First-principles data

| Crystal | Symmetry | System | Theory | Remark | Result | experiment |
|---|---|---|---|---|---|---|
| wolframite-type InVO4 | P2/c | Sc substituting for V, 1 in 4 | r²SCAN | - | energy of substitution 1.67 eV | - |
| ordered Hf₀.₅Ti₀.₅N (11-20) | P6₃/mmc | t_film = 6.1 Å | r2SCAN+SOC | doubtful: it includes the strain energy of another functional's geometry | surface energy 2.71 J/m2 | - |
| niobium tungsten tin sulfide (NbWSnS₆) | Cm | - | optB86b-vdW | - | average DOS within approximately ±0.2 eV of the Fermi level 0.383 states/eV per atom | - |
| scandium aluminum nitride (Sc₆Al₂N) | Fm-3m | neutral H interstitial (Hᵢ), 36-site supercell | r²SCAN | - | maximum atomic displacement in the host lattice 0.006 angstrom | - |
| intermetallic CaV₂Ga₄ (101) | I4/mmm | t_film = 12.1 Å | r2SCAN+SOC | doubtful: it includes the strain energy of another functional's geometry | surface energy 1.51 J/m2 | - |
| intermetallic MnCo₂Ni₄Pt | Fmm2 | - | MACE-MPA-0 (machine-learned potential) | - | cell volume per atom 12.0 A^3/atom | - |
| antiferrodistortive strontium titanate | - | substitutional Re impurity at the Ti site (Re_Ti), substituted fraction x = 1/8 | r²SCAN | doubtful | max. atomic spin moment m_s 1.398 μB | - |
| intermetallic WPd₃Cu₂ | P4/mmm | substitutional Cr impurity at the W site (Cr_W), substituted fraction x = 1/4 | r²SCAN | - | average DOS within approximately ±0.4 eV of the Fermi level 0.588 states/eV per atom; electron spin polarization in an energy window around E_F -3.50 %; max. atomic spin moment m_s 2.894 μB | - |
| Zr4CO | Pnc2 | neutral C vacancy, 24-atom cell, from the pure elements | r²SCAN | - | formation energy 1.90 eV | - |
| hafnium zirconium oxide (Hf₂ZrO) | Pnna | - | MS1 | doubtful: it includes the strain energy of another functional's geometry | ΔH_f -1.40 eV atom⁻¹ | - |
| intermetallic V₃Mo₂Pd (110) | P4/mmm | t_film = 8.7 Å | r²SCAN | - | average DOS within approximately ±0.2 eV of the Fermi level 0.908 states/eV per atom | - |
| HfTi3Mo2C4N2 | C2 | - | HSE | - | cell volume per atom 10.2 A^3/atom | - |
| magnesium vanadium oxide (MgVO₃) | Cmcm | (010) facet, t_film = 20.3 Å | HSE | - | CBM depth below vacuum 3.07 eV | - |
| BaSrSi | F-43m | (110) surface, 5.5 Å film | HSE06+BSE | - | lowest direct exciton binding energy 0.420 eV; lowest bright exciton energy 0.326 eV | - |
| scandium chromium telluride (ScCr₂Te₄) | C2/m | (110) facet, t_film = 11.3 Å | MACE-MPA-0 (machine-learned potential) | - | surface energy 0.53 J/m2 | - |
| zirconium vanadate (ZrV₂O₇) | Pa-3 | substitutional W impurity at the Zr site (W_Zr), substituted fraction x = 1/4 | N12-SX | doubtful: differences from other cells or methods may come from unequal k-meshes, smearings or other settings | total magnetic moment per cell 2 μB; max. atomic spin moment m_s 0.532 μB | - |
| intermetallic Ca₂Zn₃Ga₄Sn | C222 | substitutional Cd impurity at the Zn site (Cd_Zn) (8-fold site), substituted fraction x = 1/9 | r²SCAN | - | cell parameter a 5.999 angstrom; cell parameter along the b axis 6.018 angstrom; c lattice constant 11.23 angstrom; mean distance between the dopant and its 8 nearest neighbours 2.924 angstrom; atomic volume change ΔΩ/Ω_0 1.638 % | - |
| IrSbS | Pca21 | - | HSE | - | cell volume per atom 18.3 A^3/atom | volume = 18.23 Å³/atom (diffraction) |
| lanthanum copper oxide (LaCuO₃) | Ama2 | - | GGA-PBEsol | without LO-TO splitting | ω_max(Γ) 651 cm-1 | - |
| scandium selenide (Sc₂Se) | P6₃/mmc | substitutional Zr impurity at the Sc site (Zr_Sc), substituted fraction x = 1/16 | HISS | - | average DOS within approximately ±0.4 eV of the Fermi level 0.901 states/eV per atom | - |
| CdSb₂Si (110) | I-42d | t_film = 6.7 Å | WC | - | ionization energy 4.71 eV | - |
| intermetallic MgPt₆Pd | Fm-3m | neutral Pt on the Pd site (Pt_Pd), 32-site supercell | GGA-PBEsol | - | average DOS within approximately ±0.4 eV of the Fermi level 0.965 states/eV per atom | - |
| β-diniobium carbide (11-20) | P-31m | t_film = 5.4 Å | HISS | - | workfunction 3.26 eV | - |
| PRbS₃ | Immm | substitutional Sn impurity at the P site (Sn_P), substituted fraction x = 1/8 | GGA-PBEsol | doubtful | total magnetic moment per cell 0.193 μB; max. atomic spin moment m_s 0.045 μB | - |